HfO$_2$ (P4$_2$/nmc), (100) face, thickness t = 5.3 Å
functional: r²SCAN
remark: doubtful: it includes the strain energy of another functional's geometry
surface energy: 2.0 J/m2

ZnI2 (P42/nmc), sheet, 1 layer
functional: LDA
cleavage energy: 0.2 J/m2

Li$_8$PNH$_2$ (I-4)
functional: PET-MAD-S 1.6 (machine-learned potential)
E$_{form}$: -0.5 eV/atom

RuNiGe$_2$ (Pmn2$_1$), (100) face, thickness t = 7.9 Å
functional: GGA-PBEsol
mean nearest-neighbour (NN) spacing: 2.364 Å
z$_{max}$ − z$_{min}$ of the slab's atomic positions: 6.301 Å
minimum interatomic distance: 2.310 Å

epsilon-FeSi (P213), (001) surface, 11.0 Å film
functional: GGA-PBEsol
remark: doubtful
surface energy: 2.7 J/m2

YGa3 (P63/mmc)
functional: GGA-PBE
remark: doubtful: it includes the strain energy of another functional's geometry
E$_{form}$: -0.5 eV/atom

Al (Fm-3m), (111) face, thickness t = 9.3 Å
functional: MACE-MPA-0 (machine-learned potential)
surface energy: 0.8 J/m2
experiment: Al (fcc, Fm-3m): mean surface energy 1.14 J/m²

TaMo$_3$S$_8$ (P-6m2), bromine at the sulfur position (Br$_\text{S}$) (site 3 of 4), 1/24 substitution
functional: r2SCAN+D3(BJ)
density of states N(E) averaged over approximately E$_F$ ± 0.4 eV: 0.306 states/eV per atom

ordered Ba$_{0.75}$Sr$_{0.25}$ (Fm-3m)
functional: GGA-PBE
density of states N(E) averaged over approximately E$_F$ ± 0.4 eV: 1.121 states/eV per atom

Fe$_2$O$_3$ (R-3c), (0001) face, thickness t = 8.8 Å
functional: CHGNet 0.3.0 (machine-learned potential)
surface energy: 0.8 J/m2
experiment: Fe2O3 (haematite, R-3c): mean surface energy 1.357 J/m² (surface free energy in vacuo)

Fe$_4$Ni (I4/m), (110) face, thickness t = 13.3 Å
functional: r²SCAN
remark: doubtful: it includes the strain energy of another functional's geometry
surface energy: 2.7 J/m2

CoMoGe$_2$ (P2$_1$)
functional: PET-OMat-S (machine-learned potential)
E$_{form}$: -0.1 eV/atom

monoclinic CoSb2 (P21/c), (001) surface, 8.8 Å film
functional: PET-OMat-S (machine-learned potential)
surface energy: 0.7 J/m2

Fe$_2$SiP (Pmc2$_1$)
functional: GGA-PBEsol
unit-cell parameter a: 2.829 Å
b lattice parameter: 5.887 Å
c-axis lattice parameter: 5.285 Å
theoretical density: 6.443 g/cm3
mean nearest-neighbour (NN) spacing: 2.243 Å
minimum interatomic distance: 2.229 Å

CoNiGeSi3 (R3m)
functional: GGA-PBEsol
atomic volume: 13 Å3/atom

Zr$_2$TaC$_3$ (P-3m1), neutral zirconium vacancy defect (Vac$_\text{Zr}$), vs. pure elements, 24 atoms/cell
functional: GGA-PBEsol
E$_{form}$: 8.1 eV

WSSe (P3m1)
functional: GGA-PBE
conduction-band effective mass: 0.69 m_e

YGe3 (C2/c), Lu substituting for Y, 1 in 8
functional: GGA-PBEsol
substitution energy E$_{sub}$: 0.3 eV

Fe$_4$Co (I4/mmm), (001) face, thickness t = 21.4 Å
functional: r2SCAN+rVV10
electron work function: 3.8 eV

WMoS$_3$Se (P3m1), neutral sulfur vacancy defect (Vac$_\text{S}$) (site 1 of 3), vs. pure elements, 24 atoms/cell
functional: PBE+D3(BJ)
E$_{form}$: 3.5 eV

epsilon-GaSe, nanosheet, 3-layer slab
functional: HSE06@PBE
calculated energy band gap: 1.9 eV
experiment: GaSe (two tetralayers, P-6m2): band gap 3.0 eV (few layers, film, 2 layers, 77 K, STS)

ordered Zr$_{0.5}$Ti$_{0.5}$N (P4/mmm), (110) face, thickness t = 11.0 Å
functional: WC
remark: doubtful: it includes the strain energy of another functional's geometry
surface energy: 1.4 J/m2

MnWO4 (P2/c)
functional: GGA-PBEsol
unit-cell parameter a: 4.734 Å
b lattice parameter: 5.713 Å
c-axis lattice parameter: 4.983 Å
theoretical density: 7.465 g/cm3
mean nearest-neighbour (NN) spacing: 1.897 Å
angle between the a and c axes of the conventional cell: 91.16 deg
experiment: a = 4.823, b = 5.753, c = 4.992 Å (monoclinic wolframite, 1.5 K, diffraction, on the paper's own axes), density 7.228 g/cm³ (huebnerite (wolframite type), 298 K, X-ray density, X-ray diffraction)

ordered Cd$_{0.5}$Zn$_{0.5}$S (P3m1), (11-20) face, thickness t = 5.9 Å
functional: HSE06@PBE
ionization potential: 6.8 eV